Computed values

1. BaLa2U2O10 (space group R-3m): r²SCAN magnetic moment 0.0 μ_B/atom
2. Bi2O3 (space group Pnma): GGA-PBE mean atomic volume 17 Å3/atom [experimental value: Bi2O3 (P-421c): volume = 16.88 Å³/atom (diffraction)]
3. VTcBr6 (space group R3): r2SCAN+rVV10 mass density 4.88 g cm⁻³, cohesive energy 3.44 eV atom⁻¹
4. Ba4Gd2Co2O11 (space group C2): r²SCAN magnetic moment 0.2 μ_B/atom
5. ZrBr2 (space group R3m): derived from diffusion Monte Carlo on cohesion (with LDA's fixed nodes, against r2SCAN+rVV10) downward DMC correction to the cohesive energy 0.05 eV atom⁻¹
6. Mn2GeSiTe6 (space group R3), transition: Curie: PBE force theorem, mean field mean-field Curie temperature from the magnetic force theorem 120 K
7. VFe5Si2 (space group P4/mmm): r²SCAN mass density 7.23 g cm⁻³, E_hull (compound itself excluded from the hull) 14 meV/atom, cohesive energy 4.94 eV atom⁻¹, total density of states (TDOS) at EF 0.62 per eV per atom
8. ReCoSi (space group Ama2): r²SCAN mass density 12.99 g cm⁻³, E_hull (compound itself excluded from the hull) 55 meV/atom, cohesive energy 5.91 eV atom⁻¹, total density of states (TDOS) at EF 0.61 per eV per atom
9. RbAuF4 (space group I4/mcm): PBE0 magnetic moment 0.0 μ_B/atom
10. MnF (space group R-3m), start: HSE06: DFT (HSE06) energy gap Eg of the HSE06 starting point for one-shot GW 1.81 eV
11. Co4NiPt (space group C2): r²SCAN maximum local moment m_max 2.05 μB, net magnetization 1.44 T, magnitude of the spin polarization at the Fermi level 71 %, energy advantage of parallel spin alignment over the best alternative arrangement 111.9 meV per magnetic atom
12. URh2Be2 (space group P4/nmm): r²SCAN ΔHf -0.5 eV atom⁻¹
13. CsAg2I3 (space group Cmcm): r2SCAN+rVV10 mean atomic volume 39 Å3/atom [experimental value: CsAg2I3 (Pnma): volume = 39.52 Å³/atom (diffraction)]
14. SrBrCl (space group Pnma): HSE theoretical Eg (direct) 6.14 eV
15. Cs2NiAs2 (space group Cmcm): r²SCAN ΔHf -0.3 eV atom⁻¹
16. β-FeMoO4 (space group C2/m): r2SCAN+U mean atomic volume 14 Å3/atom
17. Ga4NbO8 (space group C2/m): r²SCAN theoretical Eg (direct) 0.57 eV
18. CuMnO(PO4) (space group C2/c): r2SCAN+U mean atomic volume 11 Å3/atom
19. RbCoGe2O6 (space group Cmcm): r2SCAN+rVV10 shear modulus G 39 GPa, Young's modulus 101 GPa
20. NaInZr2O6 (space group R-3): r2SCAN+rVV10 ΔHf -2.9 eV atom⁻¹
21. Ba2LaNiO5 (space group Ima2): r²SCAN mean atomic volume 16 Å3/atom
22. Ce2ScCo6 (space group P-3m1): GGA-PBE mean atomic volume 14 Å3/atom
23. Na3AsS3 (space group R3c): GGA-PBE bulk modulus B 17 GPa
24. LuSBr (space group Pmmn): r²SCAN mass density 5.39 g cm⁻³, E_hull (compound itself excluded from the hull) -18 meV/atom [experimental value: density = 5.67 g/cm³ (FeOCl type, X-ray density)]
25. BaIrGe3 (space group I4mm): GGA-PBE magnetic moment 0.0 μ_B/atom
26. TiFe2Ge2 (space group I4/mmm): r²SCAN ΔHf -0.2 eV atom⁻¹
27. Ba3RhSe5 (space group P63/mcm), spin-unpolarized: r²SCAN mean atomic volume 28 Å3/atom
28. Ca2HgPb (space group Fm-3m): GGA-PBE mean atomic volume 29 Å3/atom
29. Li3TaO4 (space group Pmn21): an optimally tuned hybrid with spin-orbit coupling theoretical bandgap 8.3 eV [experimental value: Li3TaO4 (alloy, Fm-3m): band gap = 4.65 eV]
30. PaXeF9 (space group P-1): r2SCAN+D4 ΔHf -2.5 eV atom⁻¹
31. Cu2MnSnSe4 (space group I-4): r2SCAN+rVV10 mass density 5.49 g cm⁻³, E_hull (compound itself excluded from the hull) 20 meV/atom [experimental value: Cu2MnSnSe4 (tetragonal, I-42m): density = 5.43 g/cm³ (X-ray density)]
32. Na3H(OH)2 (space group Cccm): GGA-PBE magnetic moment 0.0 μ_B/atom